## AgHgAsS3 (Cc), neutral S vacancy (next to 2 Ag, 1 As and 1 Hg), 36-atom cell, from the pure elements
PBE results
remark: doubtful: it includes the strain energy of another functional's geometry
E_f: 1.46 eV

## WVO4 (Cmmm), (010) slab, d_slab = 13.7 Å
PBE results
computed energy band gap: 0.00 eV

## In5GaAlN7 (R3m), neutral Al-on-In antisite (site 3 of 5), 42-atom cell
PBE results
computed E_LUMO − E_HOMO: 0.030 eV

## InCr3O4Cl4 (Pmm2)
r2SCAN+rVV10 results
remark: doubtful: it includes the strain energy of another functional's geometry
ΔEf: -1.94 eV/atom

## ScRu, slab model of the (110) surface, ~9 Å thick, outermost Sc replaced by Ti
PBEsol results
electronic density of states near the Fermi level (within about 0.2 eV): 0.877 states/eV per atom

## ordered In0.5Ga0.5P (P3m1)
r2SCAN results
lattice parameter a: 4.001 Å
unit-cell parameter c: 6.622 Å
theoretical density: 4.460 g/cm3
mean NN distance: 2.413 Å
shortest interatomic contact: 2.362 Å

## ScGe (Cmcm)
LDA results
remark: doubtful: it includes the strain energy of another functional's geometry
ΔEf: -0.92 eV/atom

## wurtzite ZnS (P63mc), neutral H interstitial, under -0.5% of biaxial strain in the (0001) plane, 36-atom cell, Zn-rich
RPBE results
remark: doubtful: it includes the strain energy of another functional's geometry
E_f: 2.69 eV

## HfVO4 (Pc)
PBEsol results
ΔEf: -3.01 eV/atom

## HfNbTa6Si8 (Amm2)
PET-OMat-S (machine-learned potential) results
Hill shear modulus: 59.08 GPa
Hill-averaged Young's modulus: 158.5 GPa
highest Gamma-point phonon wavenumber of the calculated cell: 388.3 cm^-1
mixing energy relative to NbTa3Si4 and HfTa3Si4 in the Pmm2 structure: -0.390 meV per atom
Poisson's ratio from the Hill-averaged bulk and shear moduli: 0.342
longitudinal wave speed cL in a polycrystal: 4.942 km/s

## PbHfS3 (Pnma)
PBE results
lattice parameter a: 9.264 Å
lattice parameter b: 3.785 Å
unit-cell parameter c: 14.13 Å
theoretical density: 6.462 g/cm3
mean NN distance: 2.577 Å
shortest interatomic contact: 2.507 Å
experiment: a = 8.988, b = 3.739, c = 13.924 Å (diffraction, on the paper's own axes), density 6.84 g/cm³ (orthorhombic, X-ray density)

## CrMo3C2N2 (P-6m2)
PBEsol results
lattice parameter a: 2.824 Å
unit-cell parameter c: 11.04 Å